First-principles data

1. trigonal Zn₄SSeTe₂ in P3m1, no. 156: Stillinger-Weber (force field) cell volume per atom 25 Å^3/atom
2. LaCrGe3 in P63/mmc: WC density of states N(E) averaged over approximately EF ± 0.2 eV 0.348 states/eV per atom, spin polarization around the Fermi energy -58.36 %, largest atomic spin magnetic moment 1.342 μB; vs measured: ordered moment 1.22 μB (hexagonal BaNiO3-type, for Cr, neutron diffraction)
3. chalcopyrite copper indium selenide: r2SCAN+D4 cell volume per atom 24 Å^3/atom; vs measured: volume 24.24 Å³/atom (diffraction)
4. tetragonal PbSnSeTe in P4/mmm, no. 123, under uniaxial strain of +2% in the [110] direction: PET-MAD-S 1.6 (machine-learned potential) cell volume per atom 32 Å^3/atom
5. Pt3NiGe2Si2 in Pm, -0.8% biaxial strain in the (010) plane: vdW-DF-cx density of states N(E) averaged over approximately EF ± 0.2 eV 0.277 states/eV per atom, E_strain 1.038 meV/atom, mean in-plane stress σ∥ (positive = tensile) -1.457 GPa
6. tetragonal W₃MoO₁₂ in I4mm, no. 107: GGA-PBEsol lattice parameter a 7.524 Å, c-axis length 7.877 Å, calculated density 6.252 g/cm3, mean distance to the closest neighbouring atom 1.826 Å, d_min(Mo–first shell) 1.734 Å, maximum first-shell bond length around molybdenum 1.893 Å
7. rhombohedral Bi₃SbSe₃Te₃ in R3m, no. 160: PBE+D3(BJ) lattice parameter a 4.236 Å, c-axis length 58.35 Å, calculated density 7.517 g/cm3, mean distance to the closest neighbouring atom 2.983 Å, d_min(Bi–first shell) 2.893 Å, maximum first-shell bond length around bismuth 3.200 Å
8. chalcopyrite MgSiAs2 in I-42d: PBE0@PBE calculated bandgap energy 2.4 eV; vs measured: band gap 1.83 eV